Simulation summary

## Sn2WMoS8 (Pmm2, no. 25)
DFT (r2SCAN) results
N(E) within ~0.4 eV of E_F: 0.294 states/eV per atom

## MoAl (Cmmm, no. 65), +4.5% uniaxial strain along [100], other dimensions held
DFT (r2SCAN) results
lowest Γ-point phonon frequency excluding acoustic modes (imaginary reported as negative): 106.7 1/cm

## H2CdGeO4 (Pm), -1% biaxial strain in the (001) plane
SevenNet-l3i5 (machine-learned potential) results
average volume per atom: 9.3 Å3/atom

## ordered Sn1.5Ge0.5C (Cm, no. 8)
DFT (PBEsol) results
calculated E_gap: 0.00 eV

## ordered Sc0.75Al0.25N (I4/mmm, no. 139), +0.5% biaxial strain in the (001) plane
DFT (PBEsol) results
lowest Γ-point phonon frequency excluding acoustic modes (imaginary reported as negative): 33.68 1/cm

## MnFePtCo (Pmmm, no. 47), +1% biaxial strain in the (100) plane
DFT (PBEsol) results
a: 3.690 Å
b-axis lattice constant: 3.697 Å
cell parameter along the c axis: 7.118 Å
density ρ: 12.48 g cm⁻³
⟨d_NN⟩: 2.563 Å
shortest Mn nearest-neighbour distance: 2.563 Å

## PbFCl-type SrFBr, -1% uniaxial strain along [110]
DFT (PBEsol) results
remark: doubtful
directionally averaged hole effective mass (harmonic mean): 1.163 m0

## Ti5Si3 (P63/mcm)
DFT (PBEsol) results
a: 7.401 Å
cell parameter along the c axis: 5.070 Å
density ρ: 4.469 g cm⁻³
⟨d_NN⟩: 2.544 Å
measured: a = 7.463, c = 5.165 Å (D8_8 (Mn5Si3 type)), density = 4.32 g/cm³ (hexagonal, X-ray density)

## TiBiAl2O6 (R32, no. 155)
DFT (PBEsol) results
density ρ: 6.717 g cm⁻³
⟨d_NN⟩: 1.946 Å
a: 5.215 Å
cell parameter along the c axis: 12.81 Å
mean distance between the titanium site and the 12 closest atoms: 2.619 Å

## SnWS2Se2 (P2/m), at 1 GPa
rev-vdW-DF2 results
average volume per atom: 21.9 Å3/atom

## YLuO3 (R32, no. 155), +1% biaxial strain in the (11-20) plane
DFT (PBE) results
average volume per atom: 14.6 Å3/atom

## SrCdF4 (P4/mmm, no. 123)
DFT (PBE) results
average volume per atom: 15.3 Å3/atom

## Ti3Ir3GeSi2 (P-6, no. 174), -1% biaxial strain in the (0001) plane
DFT (PBEsol) results
a: 6.266 Å
cell parameter along the c axis: 3.792 Å
density ρ: 10.94 g cm⁻³
⟨d_NN⟩: 2.473 Å
shortest Si nearest-neighbour distance: 2.364 Å
maximum distance from Si to its first-shell neighbors: 2.651 Å

## TiWIr2 (P4/mmm, no. 123)
DFT (PBE) results
N(E) within ~0.2 eV of E_F: 0.841 states/eV per atom
⟨v_F⟩: 4.462 10⁵ m/s

## Cs2PtF6 (P-3m1, no. 164)
DFT (PBE) results
lowest Γ-point phonon frequency excluding acoustic modes (imaginary reported as negative): 40.35 1/cm
ε_∞ (isotropic average): 2.398
directionally averaged long-wavelength refractive index: 1.549
signed birefringence (n_ε − n_ω): -0.041
measured: refractive index = 1.542 (powder, at 589 nm, along c, grain immersion in white light)

## cubic perovskite LaCoO3
DFT (r2SCAN) results
N(E) within ~0.2 eV of E_F: 0.829 states/eV per atom
spin polarization ratio near the Fermi energy: -80.90 %

## Co2Pt2GeSi3 (Pm)
MACE-MPA-0 (machine-learned potential) results
lowest Γ-point phonon frequency excluding acoustic modes (imaginary reported as negative): 81.63 1/cm

## CuGe3Te4 (Cmmm, no. 65), +1.6% uniaxial strain along [001]
DFT-LDA results
calculated E_gap: 0.00 eV

## La2NiO4 (Cmce)
DFT (r2SCAN) results
net magnetic moment μ: 0.00 μB/atom

## L12 TiRh3
LAK results
calculated E_gap: 0.00 eV
measured: band gap = 0 eV (a metal, no gap)

## Sr2ZrTiO6 (Fm-3m, no. 225), -1% biaxial strain in the (111) plane
DFT (r2SCAN) results
strain energy: 2.886 meV per atom
average of the two in-plane principal stresses (tension taken as positive): -3.335 GPa

## Ag6Al5GaO12 (P-31m, no. 162)
DFT (PBEsol) results
average volume per atom: 11.1 Å3/atom

## TmFe4As2 (P42/mnm, no. 136)
DFT (PBE) results
a: 7.188 Å
cell parameter along the c axis: 3.833 Å

## hcp Al (P63/mmc)
AM05 results
N(E) within ~0.2 eV of E_F: 0.407 states/eV per atom
⟨v_F⟩: 15.06 10⁵ m/s

## Ga3AlP2As2 (P-4m2)
DFT (PBEsol) results
isotropic shear modulus μ (Hill approximation): 46.20 GPa
Young's modulus (Voigt–Reuss–Hill average): 115.5 GPa
C11: 148.1 GPa
C12: 28.72 GPa
C13: 55.72 GPa

## VW4Ge3Si7 (Cm, no. 8)
DFT (PBEsol) results
average volume per atom: 13.7 Å3/atom

## LuBiAl2O6 (R3, no. 146)
mBJ results
CBM effective mass: 0.50 m0

## SnHfSiO6 (P2, no. 3)
HSE06@PBE results
calculated smallest direct gap: 5.254 eV

## LaNi2 (Fd-3m, no. 227), on the lattice of HfNi2
DFT (PBEsol) results
lowest Γ-point phonon frequency excluding acoustic modes (imaginary reported as negative): 144.9 1/cm

## Ta2O5 (Pmmn), -1.5% biaxial strain in the (001) plane, other dimensions held
DFT (PBEsol) results
calculated E_gap: 2.31 eV
measured: unstrained Ta2O5 (phase not stated): band gap = 4.1 eV (approximate value)

## Ta4VN5 (P-6m2, no. 187)
DFT (PBEsol) results
average volume per atom: 10.2 Å3/atom

## La3FeAl2O9 (P4/mmm, no. 123), at 8 GPa
DFT (r2SCAN) results
remark: doubtful: the k-mesh, or the interpolation on it, may be too coarse
net magnetic moment μ: 0.28 μB/atom